Simulation summary

Calculations on PdCu4Sn [F-43m] with HSEsol yield a lowest optical phonon at the zone centre (negative if imaginary) of 54.36 cm⁻¹.

Calculations on Fe$_2$Co$_3$Pd [P4mm, #99] with GAM yield an energy of formation of 0.0 eV per atom.

Calculations on Mn$_3$FeAl$_4$ [P4/mmm, #123] (ε$_{biax}$ = -1.5% in the (110) plane) with HSE03 (remark: doubtful: it relaxed to a cell whose proportions differ from the given one's by over 8%) yield a volume of 14 Å³ per atom.

Calculations on ordered SrMnSn$_{0.25}$Ge$_{0.75}$ [I4mm, #107] with HSE06 (remark: not the ground state) yield a density of states within about 0.4 eV of the Fermi level of 0.255 states/eV per atom, a spin polarisation near the Fermi level of -33.79 % and a largest spin moment on one atom of 4.554 μB.

Calculations on Al$_7$N$_4$Sb$_3$ [R3m, #160] with r2SCAN (remark: without LO-TO splitting) yield a top optical phonon of 799 cm⁻¹.

With PBEsol, we obtain for NiPtAl$_2$ [I$\bar{4}$m2, #119] (at the lattice parameters of NiCuAl$_2$) a calculated band gap of 0.0 eV.

With LDA, we obtain for ZrMoS$_4$ [Pm, #6] an energy of formation of -1.2 eV per atom.

Calculations on ordered Cd$_{0.75}$Zn$_{0.25}$Se$_{0.5}$Te$_{0.5}$ [P3m1, #156] with Stillinger-Weber (force field) yield a shear modulus (Hill average) of 24.24 GPa, a Young's modulus (Hill average) of 62.50 GPa, an elastic constant C11 of 83.49 GPa, an elastic constant C12 of 33.80 GPa, an elastic constant C13 of 30.80 GPa and an elastic constant C33 of 87.11 GPa.

Calculations on Mo$_2$C [Pnnm, #58] with PBEsol+DMFT yield a largest lasting moment of a d shell in the paramagnet of 0.093 μB, a largest instantaneous moment of a d shell of 1.745 μB and a mass enhancement of the quasiparticles of 1.107.

With HSE06, we obtain for B19 TiAu martensite a volume of 17 Å³ per atom. As measured, TiAu (Pm-3m) has a volume of 17.23 Å³/atom (diffraction).

With r2SCAN, we obtain for Hg2Zn2Se3Te [Cm] (-1.2% biaxial strain in the (001) plane) a lattice constant a of 14.00 Å, a lattice constant b of 4.213 Å, a lattice constant c of 7.455 Å, a density of 6.860 g/cm³, a mean distance to the nearest neighbour of 2.518 Å and a shortest distance from Se to its first shell of neighbours of 2.425 Å.

With LAK, we obtain for L12 Ni$_3$Sn [Pm$\bar{3}$m, #221] a volume of 13 Å³ per atom. When Ni3Sn (Pm-3m) is measured, the volume is 13.03 Å³/atom (diffraction).

Calculations on ordered Cs$_{0.5}$Rb$_{0.5}$LiZnS$_2$ [C2, #5] with PBEsol yield a mean electron mass of 0.28 electron masses.

Calculations on ordered Cd$_{0.2}$Hg$_{0.4}$Zn$_{0.4}$Se [I$\bar{4}$m2, #119] (ε$_{biax}$ = -1% in the (001) plane) with PBEsol yield a volume of 26 Å³ per atom.

Calculations on InTiAl2Sb4 [I-4] with PBEsol yield a spin polarisation near the Fermi level of 90.83 % and a largest spin moment on one atom of 0.816 μB.

Calculations on CaGeSeO$_6$ [P312, #149] with HISS+SOC yield an elastic constant C33 of 161.5 GPa, an elastic constant C44 of 54.58 GPa, a Poisson's ratio (Hill average) of 0.271, a longitudinal speed of sound in a polycrystal of 7.139 km/s, a transverse speed of sound in a polycrystal of 4.005 km/s and an elastic Debye temperature of 590.1 K.

Calculations on ordered Co$_2$Si$_{0.5}$Ge$_{0.5}$ [Imma, #74] (at the lattice parameters of Pd$_4$SiGe) with PBEsol yield a net moment of 0.7 μB per atom.

Calculations on AuAgIn$_4$ [P4/mmm, #123] with HSE06 yield a volume of 24 Å³ per atom.

With r2SCAN, we obtain for wolframite-type NiMoO$_4$ ((010)-plane biaxial strain: +2%, cell clamped out of plane) (remark: not the ground state) a largest spin moment on one atom of 1.671 μB, an energy relative to the unstrained cell of 10.07 meV/atom and a mean in-plane stress, positive in tension of 7.318 GPa. When unstrained NiMoO4 (C2/m) is measured, the ordered moment is 1.45 μB (for Ni, 1.5 K, neutron powder diffraction).

Calculations on Ag$_4$SrPbO$_4$ [C2, #5] with MACE-MPA-0 (machine-learned potential) yield a shear modulus (Hill average) of 11.13 GPa, a Young's modulus (Hill average) of 30.21 GPa, a highest zone-centre vibration of the computed cell of 450.0 cm⁻¹, a Poisson's ratio (Hill average) of 0.357, a longitudinal speed of sound in a polycrystal of 2.689 km/s and a transverse speed of sound in a polycrystal of 1.269 km/s.

With PET-OMat-S (machine-learned potential), we obtain for Sc$_2$Co$_3$Ir$_3$B$_4$ [Cmmm, #65] a volume of 12 Å³ per atom.

With r²SCAN+D4, we obtain for LiIn2AsTe2 [I-4m2] (remark: doubtful) a mean electronic relative permittivity of 8.020 and a long-wavelength refractive index (mean over directions) of 2.832.

Calculations on Cu$_3$Pt [Pm$\bar{3}$m, #221] with LDA yield a density of states within about 0.2 eV of the Fermi level of 0.449 states/eV per atom.

With BEEF-vdW, we obtain for HfVSi$_2$O$_7$ [C2, #5] (P = 3 GPa) a largest spin moment on one atom of 2.636 μB.

With PBEsol, we obtain for Ti$_8$NbVCo$_2$ [I4/mmm, #139] (ε$_{biax}$ = +1% in the (001) plane) a calculated band gap of 0.0 eV.

With MACE-MPA-0+D3(BJ) (machine-learned potential), we obtain for rock-salt MgSe [Fm-3m] an energy relative to the zinc blende structure of -76.43 meV/atom.

Calculations on BeCdGeS3O [P1] (-2% biaxial strain in the (010) plane) with HSE06 yield a calculated band gap of 3.0 eV.

With HSE06, we obtain for In$_7$N$_2$P$_4$As [R3m, #160] ([11$\bar{2}$0] axis strained uniaxially by -0.75%) a calculated band gap of 0.2 eV.

Calculations on In$_4$AuSb$_5$ [Imm2, #44] (at the lattice parameters of In$_4$GaSb$_5$) with PBEsol yield a density of states within about 0.2 eV of the Fermi level of 0.477 states/eV per atom.

Calculations on BaCa$_2$MgO [P4/mmm, #123] (at the lattice parameters of BaSr$_2$MgO) with HSE06 (remark: without LO-TO splitting) yield a top optical phonon of 217 cm⁻¹.

Calculations on Ruddlesden–Popper Sr$_3$Ti$_2$O$_7$ (ε$_{biax}$ = -0.8% in the (001) plane) with HSE06 yield a calculated smallest direct gap of 3.745 eV.

With PBEsol, we obtain for LaY$_4$Ta$_2$O$_{12}$ [Cm, #8] a transverse speed of sound in a polycrystal of 3.182 km/s and an elastic Debye temperature of 444.3 K.